Computed values

* Ca1 Mn1 Pd1 (space group Imma): SevenNet-0 (machine-learned potential) (remark: not the ground state) average volume per atom 20 Å³/atom
* Cu1 Fe2 Pd1 Te8 (space group C2/m): DFT-HSE06 (remark: doubtful: the run may have ended in a false, metastable or unconverged electronic or spin state) highest spin magnetic moment among all atomic sites 0.116 μ_B
* In1 N2 V7 (space group P4/mmm): DFT-HSE06 (remark: doubtful) near-Fermi-level density of states (DOS, window half-width ≈ 0.2 eV) 0.440 states/eV per atom
* Ba2 Mn1 S6 U1 (space group Fm-3m): N12-SX highest spin magnetic moment among all atomic sites 4.053 μ_B
* Pt5Ni7 (space group C222): MACE-MPA-0 (machine-learned potential) lowest zone-centre optic mode frequency (negative when imaginary) 61.25 cm⁻¹
* Au2 I4 Na1 Tl1 (space group I222): TPSS calculated band gap 2.6 eV
* RbNaRhF6 (space group P312): DFT (LDA) magnetic moment 0.1 μB/atom
* ordered ZrS1.5Se0.5 (space group Fmm2), at 4 GPa: GFN1-xTB (tight binding) near-Fermi-level density of states (DOS, window half-width ≈ 0.2 eV) 1.286 states/eV per atom
* LaNiO2 (space group P4/mmm), +2.4% uniaxial strain along [001], other dimensions held: DFT-r2SCAN average nearest-neighbour interatomic distance 2.136 Å, shortest bond length from O to its first coordination sphere 1.973 Å, distance from oxygen to the furthest atom in its first coordination sphere 1.973 Å
* Nb1 Pd1 Si1 (space group Pnma), biaxially strained by -1% in the (001) plane: DFT-r2SCAN lattice parameter a 6.400 Å, unit-cell parameter b 3.714 Å, c 7.524 Å, volumetric mass density 8.447 g/cm^3, average nearest-neighbour interatomic distance 2.505 Å, shortest bond length from Pd to its first coordination sphere 2.422 Å; vs experimental value: Nb1 Pd1 Si1 (Pnma): a = 6.43, b = 3.767, c = 7.444 Å (Guinier powder X-ray diffraction, on the paper's own axes)
* MoPt2 (space group Immm), +1% biaxial strain in the (010) plane: DFT (LDA) calculated band gap 0.0 eV
* Ta2 W7 (space group P-3m1), lattice parameters set to V2W7 values: DFT-r2SCAN average nearest-neighbour interatomic distance 2.691 Å, ⟨d⟩ from the Ta site to its 8 NNs 2.718 Å
* Hg1 Mg1 S3 Se1 Zn2 (space group Cm): r2SCAN+rVV10 orientationally averaged effective hole mass (harmonic average) 0.387 m0
* Ba2 Mn1 N3 (space group P-1), lattice parameters set to Ca2MnN3 values: DFT-PBEsol calculated band gap 0.0 eV
* Ca4TeSF4 (space group Cmmm), +2.4% uniaxial strain along [010]: MACE-MPA-0 (machine-learned potential) average volume per atom 19 Å³/atom
* Mo2 W5 (space group R-3m), lattice parameters set to Ta2W5 values: PET-MAD-S 1.6 (machine-learned potential) modulus of rigidity (Hill average) 102.9 GPa, isotropic Young's modulus in the Voigt–Reuss–Hill (VRH) scheme 264.5 GPa, C11 341.9 GPa, C12 136.6 GPa, C13 140.6 GPa, C33 329.9 GPa